First-principles data

## S4 V1 W1 (P6̄m2), Br(S) (next to 3 V), 6.25% Br-doped
PBE+D3(BJ) results
density of electronic states g(E) within roughly 0.4 eV on either side of the Fermi level: 0.311 states/eV per atom

## ordered AlP₀.₂₅Sb₀.₇₅ (Pmm2)
PBE+D3(BJ) results
ΔH_f: -0.2 eV atom⁻¹

## La1 Mn2 Si2 (I4/mmm), (101) surface, 3.7-Å-thick slab
PBEsol results
work function Φ: 4.7 eV

## GeSe2 (Fdd2)
r2SCAN results
calculated energy gap: 1.8 eV
measured: GeSe2 (amorphous): optical gap 2.25 eV

## Bi2 O1 Sr4 (I4/mmm), (100) surface, 12.6-Å-thick slab
PBEsol results
work function Φ: 2.2 eV

## Pt2 S3 Se3 Sn1, neutral V(Se) (site 3 of 3) in a sheet, 27-atom supercell, elemental reference states
PBEsol results
defect formation energy: 2.0 eV

## HfS3 (P21/m)
PBE0@PBE results
calculated energy gap: 2.7 eV
measured: band gap 1.95 eV

## ordered InP₀.₈As₀.₂ (R3m), (112̄0) surface, 8.5-Å-thick slab
PBEsol results
ionization potential (IP): 5.2 eV

## Cd9 Hg1 S12 Zn2 (Cm)
PBE results
remark: doubtful: it includes the strain energy of another functional's geometry
E_mix (ref. Cd₃ZnS₄ and Cd₃HgS₄, both Cm): -2.713 meV atom⁻¹

## Cr1 Si4 W1 (C2/m)
PBE results
density of electronic states g(E) within roughly 0.2 eV on either side of the Fermi level: 0.123 states/eV per atom

## TaW2C3 (P-6m2)
PBEsol results
bulk modulus B: 374 GPa

## Ga1 Sn1 (P6₃/mmc)
PBE results
density of electronic states g(E) within roughly 0.2 eV on either side of the Fermi level: 0.482 states/eV per atom
average Fermi velocity: 11.03 10⁵ m/s